- BaPbSn2O6 (space group #38), biaxially strained by +0.5% in the (001) plane: DFT-PBEsol (remark: doubtful) directionally averaged hole effective mass (harmonic mean) 1.406 mₑ
- GeBi2Se2Te2 (space group I-4m2): DFT (LDA) heat of formation -0.1 eV/atom
- PdNiGe2 (space group #31): DFT (LDA) unit-cell parameter a 3.487 Å, b lattice parameter 5.483 Å, c-axis length 5.922 Å, density 9.104 g cm⁻³, average nearest-neighbor distance ⟨dNN⟩ 2.381 Å
- LiAsCr4O8 (space group #44): DFT-PBEsol (remark: doubtful) directionally averaged hole effective mass (harmonic mean) 1.805 mₑ
- GaS, two-dimensional structure, at the lattice parameters of GaSe: r2SCAN+D3(BJ) ionization potential 6.3 eV
- ordered Sc0.5Al0.5N (space group #12): vdW-DF-cx directionally averaged hole effective mass (harmonic mean) 0.429 mₑ
- Ba2ZrNbO6 (space group P4/mmm): SevenNet-0 (machine-learned potential) mean atomic volume 15 Å³ per atom
- In4P3As (space group R-3m): DFT-PBEsol DOS within ~0.2 eV of EF 0.494 states/eV per atom
- PdBr2 (space group #15), applied [001]–[010] shear of +3.6%: PBE+D3(BJ) (remark: doubtful) static k value 7
- FeGa2Te4 (space group P-42m): DFT-PBE DOS within ~0.4 eV of EF 0.390 states/eV per atom, maximum site-projected spin moment 3.053 μ_B
- SiGe (space group P-6m2), -1% biaxial strain in the (10-10) plane: GW (G0W0@PBE) calculated band gap Eg 0.7 eV; vs measured: Si0.5Ge0.5 (alloy, amorphous): optical gap = 1.45 eV (film, hydrogenated a-Si,Ge:H, about 50 at.% Ge, glow discharge, Tauc plot)
- NbSiC2 (space group P63mc): DFT (LDA) density 5.051 g cm⁻³, average nearest-neighbor distance ⟨dNN⟩ 1.941 Å, unit-cell parameter a 3.163 Å, c-axis length 11.01 Å, average distance from the Nb site to its 4 nearest neighbors 2.062 Å
- WZ InAs: SevenNet-0 (machine-learned potential) mean atomic volume 30 Å³ per atom; vs measured: InAs (F-43m): volume = 27.79 Å³/atom (diffraction)
- AuHO2, two-dimensional structure, uniaxial ε = -0.75% along the shortest lattice translation: DFT-PBE (remark: doubtful) calculated direct band gap 1.892 eV
- YLuF6 (space group #10): DFT-PBEsol mean atomic volume 14 Å³ per atom
- B3AlN3As (space group #156): DFT-PBEsol mean atomic volume 9 Å³ per atom